Benchmark for UPSe (P4/nmm)

### Lattice constant c
| source | value | notes |
|---|---|---|
| GGA-PBEsol | 8.09 Å | calculated |
| experiment | 8.185 Å | ZrSiS type |

### Volume
| source | value | notes |
|---|---|---|
| r2SCAN+rVV10 | 21.44 Å³/atom | calculated |
| r²SCAN | 21.77 Å³/atom | calculated |
| PET-OMat-S (machine-learned potential) | 20.7 Å³/atom | calculated |
| HSE | 21.25 Å³/atom | calculated |
| BEEF-vdW | 21.62 Å³/atom | calculated |
| MACE-MPA-0 (machine-learned potential) | 20.19 Å³/atom | calculated |
| DFT-LDA | 19.27 Å³/atom | calculated |
| GGA-PBEsol | 19.7 Å³/atom | calculated |
| GGA-PBE | 20.93 Å³/atom | calculated |
| rVV10 | 21.95 Å³/atom | calculated |
| SevenNet-l3i5 (machine-learned potential) | 20.81 Å³/atom | calculated |
| PBEsol+U | 21.21 Å³/atom | calculated |
| experiment | 21.30 Å³/atom | diffraction |

### Lattice constant a
| source | value | notes |
|---|---|---|
| GGA-PBEsol | 3.824 Å | calculated |
| experiment | 3.951 Å | ZrSiS type |